{"formula": "Ba₂LaCu₃O₇", "sg": "No. 47", "case": "+3% biaxial strain in the (001) plane", "xc": "GGA-PBEsol", "volume per atom [Å^3/atom]": 14.1}
{"formula": "SbSI", "sg": "P21/m", "case": "-1% uniaxial strain along [100]", "measured": "unstrained SbSI (Pnma): volume = 29.49 Å³/atom (diffraction)", "xc": "PBE+D3(BJ)", "volume per atom [Å^3/atom]": 31.5}
{"formula": "HfTi₂V₂N₅", "sg": "No. 160", "case": "-0.8% biaxial strain in the (0001) plane", "xc": "GGA-PBE", "electronic DOS in a window of about ±0.2 eV centered on the Fermi energy [states/eV per atom]": 0.565, "elastic strain energy [meV/atom]": 1.792, "direction-averaged in-plane stress σ_ip (positive for tension) [GPa]": -3.926}
{"formula": "Al3PAs2", "sg": "P3m1", "case": "+1.5% biaxial strain in the (11-20) plane, other dimensions held", "xc": "HSE06@PBE", "calculated direct gap E_g,dir [eV]": 2.489}
{"formula": "Ti₅RuAlC₃", "sg": "No. 160", "case": "+3% uniaxial strain along [0001]", "xc": "r²SCAN", "electronic DOS in a window of about ±0.2 eV centered on the Fermi energy [states/eV per atom]": 0.447, "elastic strain energy [meV/atom]": 10.46, "uniaxial stress (+ tensile, − compressive) [GPa]": 8.604}
{"formula": "Tl₅Sb₄Bi", "sg": "No. 119", "xc": "PET-OMAD-S (machine-learned potential)", "remark": "without LO-TO splitting", "ω_max(Γ) [cm^-1]": 141}
{"formula": "ZrFe6Ge6", "sg": "P6/mmm", "case": "-1.2% biaxial strain in the (11-20) plane", "xc": "r²SCAN", "net magnetization [Bohr magnetons per atom]": 1.09}
{"formula": "ZrCo₂", "sg": "No. 227", "measured": "density = 8.46 g/cm³, a = 6.9 Å (C15)", "xc": "GGA-PBEsol", "density ρ [g cm⁻³]": 8.838, "avg. NN distance r_NN [Å]": 2.542, "a-axis length [Å]": 6.799, "⟨d_NN⟩ (Co site, 6-fold coordination) [Å]": 2.404}
{"formula": "AlB₂", "sg": "No. 191", "measured": "highest zone-centre phonon = 980 cm⁻¹ (hexagonal AlB2-type, Raman scattering)", "xc": "r²SCAN", "remark": "without LO-TO splitting", "ω_max(Γ) [cm^-1]": 1016}
{"formula": "SrMgH4", "sg": "P4/mmm", "xc": "GGA-PBEsol", "electronic DOS in a window of about ±0.2 eV centered on the Fermi energy [states/eV per atom]": 0.059}
{"formula": "SnGeSi2O8", "sg": "C2", "case": "-2% biaxial strain in the (010) plane", "xc": "r²SCAN", "a-axis length [Å]": 6.972, "lattice constant b [Å]": 7.154, "c-axis length [Å]": 7.040, "density ρ [g cm⁻³]": 3.551, "avg. NN distance r_NN [Å]": 1.660, "shortest Si nearest-neighbour distance [Å]": 1.622}
{"formula": "SnSi7", "sg": "P3m1", "xc": "GGA-PBEsol", "volume per atom [Å^3/atom]": 21.6}
{"formula": "simple cubic Sb", "case": "at 2 GPa", "measured": "Sb (Pm-3m) at ambient pressure: volume = 31.55 Å³/atom (diffraction)", "xc": "LAK", "volume per atom [Å^3/atom]": 30.5}
{"formula": "ordered Hf₀.₂₅Zr₀.₇₅N", "sg": "No. 12", "case": "+1.6% uniaxial strain along [010]", "xc": "r²SCAN", "a-axis length [Å]": 10.66, "lattice constant b [Å]": 3.280, "c-axis length [Å]": 5.580, "density ρ [g cm⁻³]": 8.780, "avg. NN distance r_NN [Å]": 2.261, "shortest Zr nearest-neighbour distance [Å]": 2.290}
{"formula": "zinc-blende Si₀.₅Sn₀.₅", "xc": "revPBE", "volume per atom [Å^3/atom]": 28.5}
{"formula": "InGaPAs", "sg": "No. 160", "case": "+1.5% biaxial strain in the (0001) plane", "xc": "r²SCAN", "elastic strain energy [meV/atom]": 4.864, "direction-averaged in-plane stress σ_ip (positive for tension) [GPa]": 2.123}